ThB12 (space group Fm-3m), +2.4% biaxial strain in the (111) plane / r2SCAN meta-GGA / length of lattice vector a: 7.707 angstrom / density ρ: 5.253 g/cm^3 / average distance from each atom to its closest neighbor: 1.857 angstrom / minimum distance from B to its nearest neighbors: 1.752 angstrom / maximum first-shell B–neighbour separation r_max: 1.852 angstrom / strain perpendicular to the (111) plane: -0.553 % [measured: unstrained ThB12 (fcc, Fm-3m): a = 7.612 Å]
ordered Mg0.75Zn0.25S (space group #12), +1.2% biaxial strain in the (010) plane / r2SCAN meta-GGA / computed minimum vertical band gap: 2.461 eV
KNa6VO6 (space group #166) / PBE+U / ΔEf: -1.69 eV/atom
WTi2CrN4 (space group #164), on the lattice of WMo2CrN4 / DFT (PBE) (remark: doubtful) / average DOS within approximately ±0.2 eV of the Fermi level: 0.523 states/eV per atom
CdHg2Zn3Te6 (space group #8) / SevenNet-l3i5+D3(BJ) (machine-learned potential) / ΔEf: -0.28 eV/atom
TaPtS4 (space group #10) / DFT-LDA / average DOS within approximately ±0.2 eV of the Fermi level: 0.549 states/eV per atom
ordered Ga0.5Al0.5Sb (space group #115) / LAK / atomic volume: 30.7 Å³ per atom
strontium lanthanum gallate (SrLaGaO4) (space group #107), +1.5% biaxial strain in the (110) plane, other dimensions held / PET-OMat-S (machine-learned potential) / E(ε) − E(0): 6.085 meV/atom / average in-plane stress (tensile positive): 4.559 GPa
Mg2GeSiN4 (space group Pc) / MACE-MPA-0 (machine-learned potential) / lowest ω_opt(Γ) (< 0 if imaginary): 163.5 cm-1
LaIr3Si2 (space group P6/mmm) / DFT (PBE) / average DOS within approximately ±0.2 eV of the Fermi level: 0.253 states/eV per atom
Lu2CoRu5B4 (space group #65), +1% biaxial strain in the (010) plane / PET-OMAD-S (machine-learned potential) / atomic volume: 12.4 Å³ per atom
ordered Ge0.25Si0.75O2 (space group #65) / r2SCAN meta-GGA (remark: doubtful: it includes the strain energy of another functional's geometry) / ΔEf: -2.64 eV/atom
RuAl2 (space group #139) / TPSS / computed band gap: 0.00 eV [measured: RuAl2 (Fddd): band gap = 0.3 eV (polycrystal, 95% dense, Arrhenius fit of resistivity above 500 K)]
ordered Hg0.125Zn0.875Te (space group #6), -1.5% biaxial strain in the (010) plane / PBE0@PBE / computed minimum vertical band gap: 2.443 eV
MgNa2SnSe4 (space group #12), on the lattice of MgAg2SnSe4 / DFT (PBE) / average distance from each atom to its closest neighbor: 2.745 angstrom / average distance from the Na site to its 6 nearest neighbors: 2.922 angstrom
PbHgS2 (space group #38) / DFT-LDA (remark: doubtful: it includes the strain energy of another functional's geometry) / ΔEf: -0.26 eV/atom